Calculations on K2MnNiO3 in P212121 with PBE+U yield a volume of 16.2 Å³/atom.
With r2SCAN meta-GGA, we obtain for phenacite-type germanium(IV) nitride (ε_biax = +0.75% in the (0001) plane) a theoretical smallest direct gap of 2.507 eV.
With r2SCAN meta-GGA, we obtain for the Mn-Pd compound MnPd in R-3m, No. 166 (remark: not the ground state) a net magnetic moment of 2.22 μB/atom.
With Stillinger-Weber (force field), we obtain for 8H-zinc sulphide in P63mc, No. 186 (ε_biax = +1.2% in the (0001) plane) an energy relative to the unstrained cell of 1.649 meV/atom and a mean in-plane stress, positive in tension of 1.100 GPa.
With PET-MAD-S 1.6 (machine-learned potential), we obtain for H4NF in P63mc a bulk modulus of 32 GPa.
With MACE-MPA-0+D3(BJ) (machine-learned potential), we obtain for zinc indium gallium oxide (Zn3InGaO6) in R3m, No. 160 (ε_biax = +2.4% in the (0001) plane) an energy relative to the unstrained cell of 9.747 meV/atom and a mean in-plane stress, positive in tension of 5.180 GPa.
In the lab, unstrained SnSe2 (1T layered hexagonal (trigonal), P-3m1) shows a band gap of 1.0 eV (optical absorption). With PBE+D3(BJ), we obtain for 1T-SnSe2 in P-3m1 (-2% uniaxial strain along [1-100]) a theoretical band gap of 0.26 eV.
With DFT (PBE), we obtain for the Na-Mg-Au compound Na4MgAu in I422, No. 97 (ε_biax = +1.5% in the (110) plane) a volume of 29.8 Å³/atom.
With DFT (PBE), we obtain for magnesium cadmium zinc oxide (MgCd3Zn4O8) in P3m1, No. 156 (+1% uniaxial deformation along [0001], cell otherwise fixed) (remark: doubtful: the gap is so narrow that the bands may be crossed or inverted) a theoretical band gap of 0.03 eV.
With LAK, we obtain for In2AlGaN3As in Amm2 (remark: doubtful: the cell isn't fully relaxed) a volume of 16.5 Å³/atom.
Calculations on PtSi (platinum silicide) in P213, No. 198 with PET-MAD-S 1.6 (machine-learned potential) yield a lowest optical phonon at the zone centre (negative if imaginary) of 48.99 cm⁻¹.
Calculations on ordered Hf0.25Ti0.75O2 in C2/m, No. 12 (ε_biax = +2% in the (100) plane) with DFT (PBEsol) (remark: doubtful) yield an energy relative to the unstrained cell of 8.626 meV/atom.
With r2SCAN meta-GGA, we obtain for SiGe in P63/mmc a density of states within about 0.2 eV of the Fermi level of 0.342 states/eV per atom, a mean Fermi velocity of 11.62 10⁵ m/s and an energy relative to the C2/m structure of 456.9 meV/atom.
Experiment gives NbN (Fm-3m) a C44 of 117 GPa (295 K, neutron scattering), a Poisson's ratio of 0.26 (sound velocity) and a Debye temperature of 363 K (calorimetric, heat capacity). Experiment gives NbN (hexagonal epsilon-NbN, P63/mmc) a longitudinal speed of sound of 8.77 km/s (ceramic, 300 K, ultrasonic interferometry) and a transverse speed of sound of 4.91 km/s (ceramic, 300 K, ultrasonic interferometry). Calculations on δ-niobium mononitride with DFT (PBE) yield an elastic constant C44 of 79.48 GPa, a Poisson's ratio (Hill average) of 0.313, a longitudinal speed of sound in a polycrystal of 7.693 km/s, a transverse speed of sound in a polycrystal of 4.014 km/s and an elastic Debye temperature of 605.3 K.
Calculations on Ba3PbNb2O9 in P63/mmc with DFT (PBEsol) yield a volume of 16.5 Å³/atom.
With DFT (PBEsol), we obtain for CsPbBr2I in Amm2 a hole mass (harmonic mean over directions) of 0.127 m_e.